First-principles data

* SrTiO3 [Pm-3m], at 20 GPa: DFT-HSE06 calculated minimum direct energy gap 3.776 eV; vs observed: SrTiO3 (Pm-3m) at ambient pressure: smallest direct gap 3.74 eV (photoelectrolysis quantum efficiency)
* half-Heusler ZrNiSn [F-43m], +1% biaxial strain in the (001) plane: GW (G0W0@PBE) calculated minimum direct energy gap 1.600 eV; vs observed: unstrained ZrNiSn (half-Heusler, F-43m): smallest direct gap 1.0 eV (single crystal, optical reflectivity with Kramers-Kronig analysis)
* Zn4SSeTe2 [Pm]: DFT-PBEsol calculated minimum direct energy gap 0.340 eV
* RbAuSe [Cmcm], +1.6% biaxial strain in the (100) plane: GW (G0W0@PBEsol) calculated minimum direct energy gap 3.122 eV
* TiGeO4 [F-43m], at p = 4.5 GPa: B3PW91 calculated minimum direct energy gap 6.762 eV
* Zr3GeO8 [I-42m]: HSE06@PBE calculated minimum direct energy gap 6.151 eV
* GaIn2BN4 [P3m1]: DFT-PBEsol calculated minimum direct energy gap 0.387 eV
* silicon(IV) oxide (SiO2) [P6_222], +1.5% strain along [1-100], no Poisson relaxation: DFT-PBEsol calculated minimum direct energy gap 5.671 eV; vs observed: unstrained SiO2 (P42/mnm): optical gap 8.75 eV (single crystal, 290 K, optical absorption threshold)
* cubic perovskite CsHgF3 [Pm-3m]: PW91 calculated minimum direct energy gap 2.413 eV
* 3C-germanium carbide, -2.25% biaxial strain parallel to (110), zero out-of-plane strain: GW (G0W0@PBEsol) calculated minimum direct energy gap 4.756 eV
* Pb2HfSnO6 [Pmm2]: DFT-HSE06 calculated minimum direct energy gap 3.979 eV
* CsBiF4 [R-3m], at p = 6 GPa: DFT-r2SCAN calculated minimum direct energy gap 5.174 eV